Simulation summary

Task: estimate the r²SCAN result for Ta7Co (Pm-3).
Answer: density 15.88 g/cm³, mean distance to the nearest neighbour 2.638 Å, lattice constant a 5.176 Å and mean distance from the Co site to its 12 nearest neighbours 2.885 Å

Task: estimate the r²SCAN result for tetragonal CoNb6 (I4/mmm, No. 139) (+0.75% uniaxial strain along [001]).
Answer: density of states within about 0.2 eV of the Fermi level 1.048 states/eV per atom, energy relative to the unstrained cell 0.519 meV/atom and uniaxial stress, positive in tension 1.351 GPa

Task: estimate the RS-DDH result for rhombohedral Rb2K2ZnP2 (R-3m, No. 166) (+1.2% uniaxial strain along [1-100]).
Answer: theoretical band gap 1.90 eV

Task: estimate the HSE result for Mo3Pd (Pm-3n).
Answer: bulk modulus 275 GPa

Q: What does GGA-PBEsol give for trigonal ordered In2.5Al0.5N2P (P3m1, No. 156) (-2% uniaxial strain along [11-20])?
A: The volume is 17.3 Å³/atom.

Task: estimate the GAM result for orthorhombic Ca2V2S3O3 (Fmm2, No. 42) (remark: not the ground state).
Answer: density of states within about 0.2 eV of the Fermi level 0.355 states/eV per atom, spin polarisation near the Fermi level 99.90 % and largest spin moment on one atom 1.145 μB

Q: What does GGA-PBEsol give for cubic LiMgCoPb (F-43m, No. 216)?
A: The elastic constant C12 is 58.97 GPa, the elastic constant C44 is 63.78 GPa, the Poisson's ratio (Hill average) is 0.257, the longitudinal speed of sound in a polycrystal is 4.144 km/s, the transverse speed of sound in a polycrystal is 2.369 km/s and the elastic Debye temperature is 312.2 K.

Task: estimate the RPA@r²SCAN result for monoclinic CdHfSi2O7 (C2, No. 5).
Answer: formation energy -2.96 eV/atom

Task: estimate the rVV10 result for monoclinic WMo2S3Se3 (Cm, No. 8).
Answer: hole mass (harmonic mean over directions) 0.829 m_e

Task: estimate the sX-LDA result for Pt2In (I4/mmm) (at 15 GPa).
Answer: density of states within about 0.2 eV of the Fermi level 0.284 states/eV per atom and mean Fermi velocity 10.14 10⁵ m/s

Q: What does B3PW91 give for tetragonal ScSF (P4/nmm, No. 129)?
A: The volume is 13.8 Å³/atom.

Q: What does SOGGA give for trigonal ordered Mo0.5W0.5S1.25Te0.75 (P3m1, No. 156) (remark: doubtful: the gap is so narrow that the bands may be crossed or inverted)?
A: The theoretical band gap is 0.05 eV.

Q: What does LDA give for hexagonal BaF2 (P6_3/mmc, No. 194) (at 8 GPa)?
A: The mean electron effective mass is 0.51 m_e.

Task: estimate the DD-r²SCANH result for tetragonal ordered Cd0.6Zn0.4Te (I-4m2, No. 119).
Answer: theoretical band gap 1.95 eV
When Cd0.6Zn0.4Te (alloy, F-43m) is measured, the band gap is 1.84 eV (film, 4.5 K, exciton photoluminescence plus binding energy).

Q: What does r²SCAN+D3(BJ) give for monoclinic ordered NbMo0.5W0.5Se4 (Pm, No. 6)?
A: The shortest distance from W to its first shell of neighbours is 2.537 Å and the longest distance from W to its first shell of neighbours is 2.545 Å.

Task: estimate the HSE06+D3(BJ) result for monoclinic Hf2TiTe6 (C2/m, No. 12) (+2% biaxial strain in the (100) plane, other dimensions held).
Answer: density of states within about 0.2 eV of the Fermi level 0.115 states/eV per atom

Task: estimate the GGA-PBEsol result for hexagonal Ti2Sn (P6_3/mmc, No. 194) (+2.4% biaxial strain in the (10-10) plane).
Answer: volume 18.3 Å³/atom
When unstrained Ti2Sn (P63/mmc) is measured, the volume is 17.81 Å³/atom (diffraction).

Q: What does optPBE-vdW give for Fe2AgMg3 (P4/mmm)?
A: The density of states within about 0.2 eV of the Fermi level is 0.665 states/eV per atom, the spin polarisation near the Fermi level is -49.08 % and the largest spin moment on one atom is 2.355 μB.

Q: What does PET-OMat-S (machine-learned potential) give for rhombohedral Co3Ge2S2 (R-3m, No. 166)?
A: The formation energy is -0.28 eV/atom.

Task: estimate the r²SCAN result for tetragonal Ba2GeO4 (I4/mmm, No. 139).
Answer: median energy of the optical transitions 9.351 eV

Task: estimate the BLYP result for tetragonal MnRh2Cd4 (P4/mmm, No. 123).
Answer: density of states within about 0.4 eV of the Fermi level 0.585 states/eV per atom and largest spin moment on one atom 3.684 μB

Q: What does GGA-PBEsol give for tetragonal UFe4Si4 (I4/m, No. 87) (remark: not the ground state)?
A: The net magnetic moment is 0.21 μB/atom.

Q: What does GGA-PBEsol give for Fe3Pt (P4/mmm)?
A: The density of states within about 0.2 eV of the Fermi level is 0.954 states/eV per atom, the mean Fermi velocity is 2.589 10⁵ m/s, the spin polarisation near the Fermi level is -59.88 %, the largest spin moment on one atom is 2.789 μB and the energy relative to the P2/m structure is -21.49 meV/atom.
Measurements on Fe3Pt (Cu3Au type, Pm-3m) find an ordered moment of 2.7 μB (for Fe, 4.2 K, atomically ordered).

Task: estimate the HSE result for LaPdZn (Pnma) (-2% uniaxial strain along [001]).
Answer: volume 21.8 Å³/atom

Task: estimate the GGA-PBEsol result for rhombohedral La6IrO12 (R-3, No. 148) (+2% biaxial strain in the (0001) plane).
Answer: largest spin moment on one atom 1.533 μB, median energy of the optical transitions 5.963 eV, energy relative to the unstrained cell 8.029 meV/atom and mean in-plane stress, positive in tension 4.160 GPa

Task: estimate the r²SCAN+rVV10 result for tetragonal InN (P4_2/mnm, No. 136).
Answer: volume 16.2 Å³/atom
When InN (P63mc) is measured, the volume is 15.39 Å³/atom (diffraction).

Q: What does r²SCAN give for hexagonal Y3IrAl3SnGe (P-6, No. 174) (+0.75% uniaxial strain along [11-20])?
A: The volume is 20.8 Å³/atom.

Task: estimate the r²SCAN result for tetragonal Mn5Ga2Al (I4/mmm, No. 139) (remark: not the ground state; doubtful: it relaxed to a cell whose proportions differ from the given one's by over 8%; without LO-TO splitting).
Answer: highest zone-center phonon frequency 288 cm-1

Q: What does r²SCAN give for MnCr3Ga4 (P4/mmm) (remark: doubtful: it includes the strain energy of another functional's geometry)?
A: The formation energy is -0.02 eV/atom.

Q: What does HSE give for tetragonal Nb3Al2 (P4/mbm, No. 127) (remark: doubtful: it includes the strain energy of another functional's geometry)?
A: The formation energy is -0.38 eV/atom.

Task: estimate the GGA-PBEsol result for monoclinic BeCuGaSe3 (Cc, No. 9) (+0.5% biaxial strain in the (001) plane).
Answer: volume 20.0 Å³/atom

Task: estimate the HSE result for alpha-quartz GeO2 (+1.5% uniaxial strain along [1-100]).
Answer: theoretical band gap 5.51 eV
When unstrained GeO2 (hexagonal, quartz type, P3121) is measured, the band gap is 6.6 eV.